DFT results

SnPbGe2Si8 (P1), +2.4% biaxial strain in the (010) plane | PET-OMat-S (machine-learned potential) (remark: without LO-TO splitting) | highest-frequency Γ mode without LO–TO splitting 461 cm⁻¹
Nb2Ru2CN (Imm2) | PET-OMAD-S (machine-learned potential) | lowest zone-center optical phonon frequency (negative if imaginary) 58.38 cm⁻¹
SrZn2F6 (C2/m) | r²SCAN | formation energy per atom -3.11 eV/atom
Co2TiAl (P4/mmm) | LAK (remark: doubtful) | mean density of states in a window of roughly ±0.2 eV centred on EF 0.262 states/eV per atom | average vF 4.732 10⁵ m/s | spin polarization P close to the Fermi level 97.14 % | largest local magnetic moment (spin contribution) 1.020 μ_B [expt.: Co2TiAl (Fm-3m): ordered moment = 0.35 μB (for Co)]
tetragonal PtS, under +2.25% shear between [110] and [001] | PET-MAD-S 1.6 (machine-learned potential) | lowest zone-center optical phonon frequency (negative if imaginary) 106.9 cm⁻¹
Cu2NiSiO4 (P2/m), -0.8% uniaxial strain along [001] | AM05+U | largest local magnetic moment (spin contribution) 1.741 μ_B | strain energy 0.500 meV atom⁻¹ | uniaxial stress (+ tensile, − compressive) -1.833 GPa
Ca2Sb2O7 (C2/m) | Hartree-Fock (remark: without LO-TO splitting) | highest-frequency Γ mode without LO–TO splitting 969 cm⁻¹
ErFe2Si2 (I4/mmm), -1% biaxial strain in the (001) plane | r²SCAN (remark: doubtful: it relaxed to a cell whose proportions differ from the given one's by over 8%) | cell volume per atom 15.3 Å3/atom
SrMg2La (P4/mmm) | MACE-MPA-0 (machine-learned potential) | formation energy per atom -0.08 eV/atom
V2AlC (R-3m) | r²SCAN | formation energy per atom -0.52 eV/atom [expt.: V2AlC (P63/mmc): formation enthalpy = -188.3 kJ/mol (298 K, from measured equilibrium temperature)]
CdHgZn2Se4 (P3m1), P = 4 GPa | PET-OMat-S (machine-learned potential) (remark: without LO-TO splitting) | highest-frequency Γ mode without LO–TO splitting 235 cm⁻¹
Hg2SnGeAs4 (I-42m) | GGA-PBEsol | Debye temperature derived from elastic moduli 197.0 K
MgHgZn2S4 (I-42m) | DD-r²SCANH | calculated minimum direct band gap 3.177 eV
H5NI2 (Imm2) | r²SCAN+D3(BJ) | cell volume per atom 19.4 Å3/atom
Mg2Zn2SnPbO8 (C2/m) | HSE | electron band mass 0.28 m_0
Cd2TiSe2S2 (Fmm2) | TASK | directionally averaged hole effective mass (harmonic mean) 0.946 m_0